AFQMC run on cubic burnt lime (CaO) (No. 216) finished: mean atomic volume = 18 Å³/atom [measured: CaO (Fm-3m): volume = 13.92 Å³/atom (298 K, diffraction)]
PET-OMAD-S (machine-learned potential) run on hexagonal HfMoSi (No. 189) finished: mean atomic volume = 16 Å³/atom
LDA run on RuAl2 (Fddd), -3% biaxial strain in the (001) plane finished: mean atomic volume = 13 Å³/atom
AM05+SOC run on cubic MgHf2Ir (No. 225) finished: mean atomic volume = 18 Å³/atom
GGA-PBEsol run on rhombohedral Mo3N2 (No. 167) finished: mean atomic volume = 11 Å³/atom
LDA run on cubic BaPbMo2O6 (No. 225) finished: mean atomic volume = 12 Å³/atom
GFN1-xTB (tight binding) run on W (Pm-3n) finished: mean atomic volume = 18 Å³/atom [measured: volume = 16.42 Å³/atom (diffraction)]
r²SCAN run on trigonal LaCu2InO4 (No. 164), +3% isotropic strain within the (0001) plane finished: mean atomic volume = 17 Å³/atom
optPBE-vdW run on TiTeSe2S2 (P-1), +3.6% biaxial strain in the (100) plane finished: mean atomic volume = 26 Å³/atom
optPBE-vdW run on 2H beta-CuCNS, +0.5% isotropic strain within the (10-10) plane finished: mean atomic volume = 18 Å³/atom [measured: unstrained CuCNS (Pbca): volume = 16.53 Å³/atom (diffraction)]
OFR2 run on Ba3CaTa2O9 (P-3m1) finished: mean atomic volume = 15 Å³/atom
GGA-PBEsol run on Tl3BiS4 (I4/mmm) finished: mean atomic volume = 24 Å³/atom
SevenNet-0+D3(BJ) (machine-learned potential) run on Ba2HfS4 (I4/mmm), -0.75% biaxial strain in the (001) plane finished: mean atomic volume = 27 Å³/atom
r²SCAN run on cubic chromium monogermanide (CrGe) (No. 198) finished: mean atomic volume = 14 Å³/atom
r²SCAN run on Ti2InS (R3m) finished: mean atomic volume = 18 Å³/atom
GAM run on cubic dimagnesium silicate (Mg2SiO4) (No. 227), ε_[111] = -3%, uniaxial finished: mean atomic volume = 9 Å³/atom [measured: unstrained Mg2SiO4 (Fd-3m): volume = 9.36 Å³/atom (diffraction)]
SG4 run on MgZrIrGa (F-43m) finished: mean atomic volume = 16 Å³/atom
r2SCAN+D3(BJ) run on monoclinic C4BiSbO6 (No. 8) finished: mean atomic volume = 13 Å³/atom
SevenNet-l3i5 (machine-learned potential) run on hexagonal Hf2Zr3NbN6 (No. 189) finished: mean atomic volume = 12 Å³/atom
GGA-PBEsol run on orthorhombic YCoAl2 (No. 63) finished: mean atomic volume = 17 Å³/atom
LDA run on trigonal TaNb5S6 (No. 162), +2% isotropic strain within the (0001) plane finished: mean atomic volume = 15 Å³/atom
GGA-PBEsol run on Ni5PtRh2 (I4/mmm) finished: mean atomic volume = 12 Å³/atom
PBEsol+D3(BJ) run on Rb2Ba2AsSb (P4mm) finished: mean atomic volume = 42 Å³/atom
TPSS run on orthorhombic zinc orthosilicate (Zn2SiO4) (No. 65) finished: mean atomic volume = 10 Å³/atom [measured: Zn2SiO4 (R-3): volume = 12.42 Å³/atom (diffraction)]
HSE12s run on tetragonal Au3AsTe4 (No. 121) finished: mean atomic volume = 30 Å³/atom
vdW-DF-C09 run on tetragonal Li2TlAlSe4 (No. 82) finished: mean atomic volume = 25 Å³/atom
GFN1-xTB (tight binding) run on Bi4Se3 (R-3m) finished: mean atomic volume = 28 Å³/atom
SevenNet-l3i5 (machine-learned potential) run on orthorhombic chromium monoboride (CrB) (No. 63) finished: mean atomic volume = 8 Å³/atom [measured: volume = 8.55 Å³/atom (diffraction)]
sX-LDA run on stannite-type copper zinc silicon selenide finished: mean atomic volume = 21 Å³/atom
HSE06 run on Ti4Si2CN (P-3m1) finished: mean atomic volume = 12 Å³/atom
AM05 run on rhombohedral ordered Mg0.5Zn0.5O (No. 160), pressurized to 4 GPa finished: mean atomic volume = 12 Å³/atom
PET-OMat-S (machine-learned potential) run on monoclinic NaInZrSe3 (No. 11) finished: mean atomic volume = 26 Å³/atom